{"formula": "LaBiAl2O6", "sg": "No. 44", "xc": "MACE-MPA-0 (machine-learned potential)", "cell volume per atom [A^3/atom]": 11.4}
{"formula": "ordered Mg0.25Zn0.75O", "sg": "No. 156", "case": "(0001) in-plane biaxial strain of -2.4%", "xc": "PET-OMAD-S+D3(BJ) (machine-learned potential)", "E_strained − E_unstrained [meV/atom]": 9.075, "average in-plane stress (σ_xx + σ_yy)/2 (tensile > 0) [GPa]": -5.195}
{"formula": "CuCrO2 (cuprous chromite)", "sg": "No. 12", "case": "(001) in-plane biaxial strain of -1%", "expt.": "unstrained CuCrO2 (R-3m): volume = 10.91 Å³/atom (diffraction)", "xc": "CHGNet 0.3.0 (machine-learned potential)", "remark": "doubtful", "cell volume per atom [A^3/atom]": 11.3}
{"formula": "ZrSSe", "case": "sheet, +1.5% equibiaxial in-plane strain", "xc": "HSE06@PBE", "remark": "doubtful", "ionisation energy [eV]": 6.47}
{"formula": "double perovskite strontium copper tellurate", "expt.": "ordered moment = 0.69 μB (tetragonal double perovskite, powder, for Cu, 1.5 K, neutron diffraction)", "xc": "r²SCAN", "highest spin moment of any atom [Bohr magnetons]": 0.677}
{"formula": "AgNO3 (silver nitrate)", "sg": "No. 167", "case": "in the NaNO3 lattice", "xc": "GGA-PBE", "calculated energy gap [eV]": 1.51}
{"formula": "HfZrTi2O8", "sg": "C222", "xc": "r²SCAN", "calculated smallest valence-to-conduction band gap at the same k-point [eV]": 2.628}
{"formula": "ordered Ta0.5Nb0.5Ru", "sg": "No. 123", "case": "(100) in-plane biaxial strain of +3%", "xc": "GGA-PBEsol", "cell volume per atom [A^3/atom]": 16.2}
{"formula": "AlB3N3P", "sg": "No. 8", "xc": "HSE06@PBE", "calculated smallest valence-to-conduction band gap at the same k-point [eV]": 1.869}
{"formula": "Ti4AlN3", "sg": "P63/mmc", "case": "-2% biaxial strain in the (0001) plane", "xc": "GGA-PBEsol", "(0001) out-of-plane strain [%]": 1.164}
{"formula": "Cd2HfZrO6", "sg": "No. 87", "xc": "GGA-PBE", "ρ [g/cc]": 7.428, "nearest-neighbor distance averaged over all atoms [Å]": 2.143, "unit-cell parameter a [Å]": 5.699, "cell parameter along the c axis [Å]": 8.129, "mean bond length between the Zr site and its 6 nearest neighbours [Å]": 2.098}
{"formula": "InScO3", "sg": "No. 167", "xc": "GGA-PBE", "ΔE_f [eV atom⁻¹]": -2.40}
{"formula": "CrAl2F9", "sg": "No. 164", "xc": "PBE+U", "highest spin moment of any atom [Bohr magnetons]": 2.880}
{"formula": "cubic barium chloride", "sg": "No. 225", "case": "+0.5% axial strain in the [001] direction", "xc": "GLLB-SC", "remark": "doubtful", "average electron effective mass [m_e]": 0.90}
{"formula": "FeNbS4", "sg": "No. 187", "xc": "vdW-DF2", "net spin moment [μB/atom]": 0.26}
{"formula": "anatase TiO2", "sg": "I41/amd", "case": "-2% biaxial strain in the (001) plane", "expt.": "unstrained TiO2 (I41/amd): volume = 11.36 Å³/atom (diffraction)", "xc": "GGA-PBEsol", "cell volume per atom [A^3/atom]": 11.3}